First-principles data

crystal, space group, system, lab value, functional, volume [Å³/atom]
Cu2HgGeS2Te2, "Fmm2, #42", -1.6% isotropic strain within the (010) plane, -, HSE06 hybrid DFT, 23.9
Na2SrPbI6, "R3, #146", -, -, WC, 41.0
ordered In0.25Ga0.75As, "Pmm2, #25", +1% isotropic strain within the (010) plane, -, HISS, 24.1
TiVMo2O6, "R3, #146", +3.6% isotropic strain within the (0001) plane, -, PET-OMat-S (machine-learned potential), 12.1
Ca3PBr3, "Pm-3m, #221", -, -, DFT-LDA, 26.6
CSi5, "C2/m, #12", -, -, HSE06 hybrid DFT, 16.5
Si, Ia-3, at 2 GPa, Si (Ia-3) at ambient pressure: volume = 18.26 Å³/atom (diffraction), WC, 17.9
Mo4Al3Pt, "Cmm2, #35", -, -, DFT (PBEsol), 15.0
HfPdAgAl, F-43m, at 10 GPa, -, DFT-LDA, 15.3
Ti3MoIn2, "P4/mmm, #123", -, -, r2SCAN-L, 18.1
YNbO4, "P2/c, #13", under uniaxial strain of -2.4% in the [100] direction, unstrained YNbO4 (C2/c): volume = 12.36 Å³/atom (diffraction), r2SCAN meta-GGA, 12.1
hexagonal Mg3BN3, -, +0.5% isotropic strain within the (11-20) plane, unstrained Mg3BN3 (P63/mmc): volume = 12.46 Å³/atom (diffraction), r2SCAN meta-GGA, 12.4
HfNb3Ru2N6, P3m1, -, -, PET-OMAD-S (machine-learned potential), 10.6
Nb4CuAgAl6, "C2/m, #12", -, -, SOGGA, 15.7
TiAlN2, P4/mmm, -, -, PET-OMAD-S (machine-learned potential), 9.0
Al6Si5, "R-3c, #167", -0.8% isotropic strain within the (0001) plane, -, r2SCAN+D3(BJ)-ATM, 18.8
PdPt5Ag2, "Immm, #71", under uniaxial strain of -1.6% in the [001] direction, -, rMS-RPBEl, 15.3
GaAl2As2Sb, "I-4m2, #119", -, -, DFT (PBEsol), 24.8
ZnGa2SiO6, P-3m1, -, -, rVV10, 11.1
BaCo2Sb2, "I4/mmm, #139", -, -, r2SCAN meta-GGA, 23.1
hexagonal FeGe, -, under uniaxial strain of -3.6% in the [1-100] direction, unstrained FeGe (P213): volume = 12.89 Å³/atom (diffraction), PET-OMat-S (machine-learned potential), 14.2
InGa2As3, "C2/m, #12", -, -, r2SCAN meta-GGA, 24.9
LuInSe2, "R3m, #160", +1% isotropic strain within the (0001) plane, -, r2SCAN meta-GGA, 28.0
BiSeBr, P63mc, -, -, vdW-DF3-opt1, 30.9